{"compound": "L10 AuCu", "space_group": "P4/mmm", "method": "N12", "remark": "without LO-TO splitting", "highest Γ-point phonon frequency [cm-1]": 199}
{"compound": "CsSnGaF₆", "space_group": "P1, no. 1", "system": "-3.6% uniaxial strain along [001]", "method": "DFT (LDA)", "elastic strain energy [meV/atom]": 0.834, "uniaxial stress (+ tensile, − compressive) [GPa]": -0.408}
{"compound": "TiAu4Al", "space_group": "Cmmm", "method": "optB86b-vdW", "remark": "doubtful: it includes the strain energy of another functional's geometry", "enthalpy of formation [eV atom⁻¹]": -0.43}
{"compound": "Li₃PSSe₃", "space_group": "Cm, no. 8", "method": "DFT-HSE06", "calculated minimum direct band gap [eV]": 3.120, "reciprocal of the direction-averaged inverse hole effective mass [m_0]": 1.072}
{"compound": "PtNiSi₂", "space_group": "Pmc2₁, no. 26", "method": "DFT-HSE06", "enthalpy of formation [eV atom⁻¹]": -0.67}
{"compound": "HfSnS₂Te₂", "space_group": "P3m1, no. 156", "method": "optPBE-vdW", "enthalpy of formation [eV atom⁻¹]": -0.74}
{"compound": "SrCa₂PbTeSe₃", "space_group": "Pm, no. 6", "method": "r2SCAN50+SOC", "calculated E_gap [eV]": 4.52}
{"compound": "CaPb₃Ga₄O₁₀", "space_group": "P1, no. 1", "method": "DFT-PBEsol", "reciprocal of the direction-averaged inverse hole effective mass [m_0]": 1.398, "G_VRH [GPa]": 46.52, "VRH Young's modulus [GPa]": 123.1, "maximum zone-centre phonon frequency ω_max of the modelled cell [cm-1]": 739.3, "mixing enthalpy with respect to Ima2 Ca₂Ga₂O₅ and Ima2 Pb₂Ga₂O₅ [meV/atom]": 3.071, "νH": 0.323}
{"compound": "MgSn₂HgTe₄", "space_group": "P2/m, no. 10", "method": "DFT-PBEsol", "enthalpy of formation [eV atom⁻¹]": -0.35}
{"compound": "Ba2SF2", "space_group": "P-3m1", "method": "PET-MAD-S 1.6+D3(BJ) (machine-learned potential)", "elastic stiffness coefficient c44 [GPa]": 29.49, "νH": 0.281, "polycrystalline longitudinal sound velocity [km s⁻¹]": 4.432, "transverse wave speed cT in a polycrystalline solid [km s⁻¹]": 2.447, "θD from elastic constants [K]": 278.7}
{"compound": "W2CSi", "space_group": "Imm2", "method": "DFT-PBEsol", "mean atomic volume [Å³/atom]": 12.6}
{"compound": "RuGe₂", "space_group": "Pnnm, no. 58", "method": "r2SCAN+rVV10", "calculated E_gap [eV]": 0.00}
{"compound": "InAuCu₂Sn₈", "space_group": "I4/mmm, no. 139", "method": "SevenNet-l3i5 (machine-learned potential)", "G_VRH [GPa]": 5.88, "VRH Young's modulus [GPa]": 17.01, "elastic stiffness coefficient c11 [GPa]": 74.94, "elastic stiffness coefficient c12 [GPa]": 49.32, "elastic stiffness coefficient c13 [GPa]": 44.99, "elastic stiffness coefficient c33 [GPa]": 61.86}
{"compound": "LiHg₂TlSe₄", "space_group": "I4̄2m, no. 121", "method": "PET-MAD-S 1.6 (machine-learned potential)", "enthalpy of formation [eV atom⁻¹]": -0.51}
{"compound": "Mo₄S₅Se₃", "space_group": "P3m1, no. 156", "method": "rVV10", "enthalpy of formation [eV atom⁻¹]": -0.82}
{"compound": "CaGa₂SiP₄", "space_group": "I4̄2m, no. 121", "method": "DFT-PBEsol", "mean atomic volume [Å³/atom]": 21.8}
{"compound": "MoW₃", "space_group": "P2/m, no. 10", "system": "on the lattice of TiW3", "method": "optB88-vdW", "near-Fermi-level density of states (DOS, window half-width ≈ 0.2 eV) [states/eV per atom]": 0.507, "mean carrier speed at the Fermi energy [10⁵ m/s]": 7.342}
{"compound": "ZnCd₅Te₆", "space_group": "R3, no. 146", "method": "DFT-PBEsol", "remark": "without LO-TO splitting", "highest Γ-point phonon frequency [cm-1]": 167}
{"compound": "BaCu₂Al", "space_group": "R3̄m, no. 166", "system": "+0.75% uniaxial strain along [0001]", "method": "optB86b-vdW", "near-Fermi-level density of states (DOS, window half-width ≈ 0.2 eV) [states/eV per atom]": 0.522, "mean carrier speed at the Fermi energy [10⁵ m/s]": 5.683}
{"compound": "Ga₃Al₂N₅", "space_group": "Imm2, no. 44", "experiment": "Al0.4Ga0.6N (alloy, wurtzite, P63mc): band gap = 4.22 eV (film, 295 K, optical transmission)", "method": "DFT-HSE06", "calculated E_gap [eV]": 3.90}
{"compound": "Li₅Pt", "space_group": "P4/mmm, no. 123", "method": "PET-OMAD-S (machine-learned potential)", "softest optical mode frequency at q = 0 (negative if unstable) [cm-1]": 120.7}
{"compound": "SrLu2Se4", "space_group": "Fd-3m", "method": "DFT-PBEsol", "G_VRH [GPa]": 6.05, "VRH Young's modulus [GPa]": 17.47, "elastic stiffness coefficient c11 [GPa]": 52.29, "elastic stiffness coefficient c12 [GPa]": 51.12, "elastic stiffness coefficient c44 [GPa]": 17.46}
{"compound": "SrCaSSe", "space_group": "R3m, no. 160", "method": "DFT-PBEsol", "calculated E_gap [eV]": 1.99}
{"compound": "Pb₂AlNbO₆", "space_group": "Pmm2, no. 25", "method": "DFT-r2SCAN", "mean atomic volume [Å³/atom]": 12.3}
{"compound": "Zn₄S₃Te", "space_group": "R3m, no. 160", "method": "DFT-HSE06", "mean atomic volume [Å³/atom]": 22.1}
{"compound": "InY₂AlN₄", "space_group": "I4̄, no. 82", "method": "WC", "remark": "without LO-TO splitting", "highest Γ-point phonon frequency [cm-1]": 614}
{"compound": "NaAcSbH", "space_group": "P6̄m2, no. 187", "system": "+1% uniaxial strain along [0001]", "method": "rVV10", "calculated E_gap [eV]": 0.77}
{"compound": "LaCu₂Ga₃", "space_group": "P6/mmm, no. 191", "system": "+1.6% biaxial strain in the (10-10) plane, other dimensions held", "method": "DFT-PBEsol", "near-Fermi-level density of states (DOS, window half-width ≈ 0.2 eV) [states/eV per atom]": 0.313, "elastic strain energy [meV/atom]": 6.111, "half-trace of the in-plane stress tensor (compression negative) [GPa]": 3.451}
{"compound": "CaGeP2", "space_group": "I-42d", "method": "evGW0@r2SCAN", "calculated minimum direct band gap [eV]": 2.366}
{"compound": "layered hexagonal MgMoN₂", "system": "+2% uniaxial strain along [0001]", "method": "vdW-DF-C09", "elastic strain energy [meV/atom]": 5.978, "uniaxial stress (+ tensile, − compressive) [GPa]": 9.845}
{"compound": "Ca₄La₄IrRu", "space_group": "I4/mmm, no. 139", "system": "+1% biaxial strain in the (001) plane", "method": "DFT-HSE06", "calculated E_gap [eV]": 0.00}
{"compound": "LaAg₂GeSi", "space_group": "I4mm, no. 107", "system": "+2.4% biaxial strain in the (001) plane", "method": "HISS", "remark": "without LO-TO splitting", "highest Γ-point phonon frequency [cm-1]": 367}